Calculated properties

Cu8Ga in I4/mmm was studied in PBEsol, where its mean atomic volume equals 12 Å^3/atom. Pd1 Rh2 Si2 in P4/mbm, #127 was studied in HSE06, where its mean atomic volume equals 13 Å^3/atom. Al3 N4 Ti1 in Pm$\bar{3}$m, #221 was studied in PET-OMAD-S (machine-learned potential), where its mean atomic volume equals 9 Å^3/atom. Ba2LaRuO6 in R-3 (+0.75% biaxial strain in the (0001) plane) was studied in HISS (remark: not the ground state), where its mean atomic volume equals 15 Å^3/atom. When unstrained Ba2LaRuO6 (P-1) is measured, the volume is 15.59 Å³/atom (diffraction). Within r²SCAN, Ag4 Se4 Ti1 in I$\bar{4}$2m, #121 is found to have a mean atomic volume of 25 Å^3/atom. Within PBEsol, Br2 Hg1 I2 Ti2 in C2/m, #12 is found to have a mean atomic volume of 29 Å^3/atom. Within PET-OMAD-S (machine-learned potential), ordered Ga$_{0.6}$Al$_{0.4}$N in I$\bar{4}$m2, #119 (at 2 gigapascals) is found to have a mean atomic volume of 11 Å^3/atom. Within PET-MAD-S 1.6 (machine-learned potential), Ba1 N2 Ti1 in I$\bar{4}$2d, #122 is found to have a mean atomic volume of 17 Å^3/atom. Within PBEsol, Au2Al in P63/mmc is found to have a mean atomic volume of 17 Å^3/atom. Ni2 Si2 Zr1 in I4/mmm, #139 was studied in r2SCAN+rVV10, where its mean atomic volume equals 13 Å^3/atom. Measurements on it find a volume of 13.61 Å³/atom (diffraction). Within AM05, Ag1 Ga2 Na1 Te4 in I$\bar{4}$, #82 is found to have a mean atomic volume of 33 Å^3/atom. Within MACE-MPA-0 (machine-learned potential), Al1 B1 Ga1 P3 in P3m1, #156 (-0.75% (0001) biaxial strain) is found to have a mean atomic volume of 18 Å^3/atom. Within LDA, Cl1 F5 Si2 in I4mm, #107 (remark: doubtful: it relaxed to a cell whose proportions differ from the given one's by over 8%) is found to have a mean atomic volume of 18 Å^3/atom. Au3 Pb1 Sn2 in R32, #155 was studied in N12, where its mean atomic volume equals 24 Å^3/atom. ZrPd8 in I4/mmm was studied in PBEsol, where its mean atomic volume equals 15 Å^3/atom. Hg1 P2 in I4$_1$22, #98 was studied in PET-OMAD-S (machine-learned potential), where its mean atomic volume equals 22 Å^3/atom.